First-principles data

compound & space group & case & theory & remark & result & experiment \\
\hline
Al2MgN4Si & Pmn2_1 & - & HSE06 hybrid DFT & - & calculated least direct gap 5.80 eV & - \\
Li7Mn20O40 & Cm & - & r2SCANh & - & calculated least direct gap 1.66 eV; density 4.35 g/cm³; energy above competing phases 32 meV/atom & - \\
FeInO3 & Pnma & - & HSE06 hybrid DFT & - & calculated least direct gap 3.44 eV; calculated band gap with spin-orbit coupling 2.98 eV & - \\
ZnCO3·5H2O & P2_1/c & - & HSE06 hybrid DFT & - & calculated least direct gap 6.31 eV & - \\
AlBe2N4Nb & I-42m & - & HSE06 hybrid DFT & - & calculated least direct gap 4.65 eV & - \\
BiCuTiO4 & Pc & - & r2SCAN+rVV10 & - & calculated least direct gap 1.08 eV & - \\
B3Ba2Ca2ClO9Sr & C222_1 & - & r2SCAN meta-GGA & - & calculated least direct gap 4.71 eV & - \\
Au3Bi2CsFr2 & R-3m & - & HSE06 hybrid DFT & - & calculated least direct gap 1.68 eV; calculated band gap with spin-orbit coupling 1.44 eV & - \\
SrCuS2O6 & P-1 & - & HSE06 hybrid DFT & - & calculated least direct gap 2.03 eV; density 3.64 g/cm³ & - \\
Mn5O8 & C2/m & - & r2SCAN+U & - & calculated least direct gap 1.53 eV & - \\
Cr2O7Sr3 & I4/mmm & - & r2SCAN+U & - & calculated least direct gap 0.75 eV & - \\
Ba6Bi2O11 & P1 & - & HSE06 hybrid DFT & - & calculated least direct gap 3.22 eV & - \\
FS4Ti3 & P2_1/c & - & r2SCAN+rVV10 & - & calculated least direct gap 0.49 eV & - \\
AgO5RuTa & P2_1/c & - & r2SCAN meta-GGA & - & calculated least direct gap 0.22 eV & - \\
GaNbO3 & Cm & - & r2SCAN meta-GGA & - & calculated least direct gap 0.85 eV & - \\
Mg3PSb & Pba2 & - & r2SCAN+rVV10 & - & calculated least direct gap 1.54 eV & - \\
ordered Cs0.75Rb0.25Au & Pm-3m & - & HSE06 hybrid DFT & - & calculated least direct gap 2.11 eV; calculated band gap with spin-orbit coupling 2.07 eV & - \\
SrLaGaTcO6 & P-43m & - & HSE06 hybrid DFT & - & calculated least direct gap 3.04 eV; density 6.77 g/cm³ & - \\
CsO3P & P2_12_12_1 & - & r2SCAN0 & - & calculated least direct gap 8.35 eV; density 3.81 g/cm³; energy above competing phases -89 meV/atom & - \\
Sb2Te3 & Pnma & no spin & r2SCAN+rVV10 & - & calculated least direct gap 0.73 eV & - \\
gamma-BrCu & F-43m & - & HSE06 hybrid DFT & - & calculated least direct gap 2.20 eV & band gap 2.94 eV (cubic, 300 K, direct) \\
Cu2S3Si & Cmc2_1 & - & HSE06 hybrid DFT & - & calculated least direct gap 2.63 eV & Cu2S3Si (Cc): band gap 2.56 eV (powder) \\
CuWF8 & P21 & - & r2SCAN+rVV10 & - & calculated least direct gap 1.30 eV & - \\
GeReO4 & Cmmm & - & HSE06 hybrid DFT & - & calculated least direct gap 1.91 eV & - \\
Ir2VO6 & P42/mnm & - & HSE06 hybrid DFT & - & calculated least direct gap 0.32 eV & - \\
LiRhS2 & R-3m & - & r2SCANh & - & calculated least direct gap 2.05 eV; density 4.56 g/cm³; energy above competing phases 47 meV/atom & - \\
BaAg2MnO6 & P21/m & - & r2SCAN meta-GGA & - & calculated least direct gap 0.88 eV & - \\
GaH7RbSm & P-1 & - & r2SCAN meta-GGA & 4f levels left out & calculated least direct gap 2.41 eV & - \\
Zr2TiO6 & P21/c & - & r2SCAN meta-GGA & - & calculated least direct gap 3.78 eV & - \\
O8PtTi3 & Pmmm & - & HSE06 hybrid DFT & - & calculated least direct gap 1.93 eV; calculated band gap with spin-orbit coupling 1.72 eV; density 6.20 g/cm³; energy above competing phases 27 meV/atom & - \\
SiB4CO6 & F-43m & - & HSE06 hybrid DFT & - & calculated least direct gap 5.63 eV & - \\
B2O6RhY & P-1 & - & r2SCAN meta-GGA & - & calculated least direct gap 1.98 eV & - \\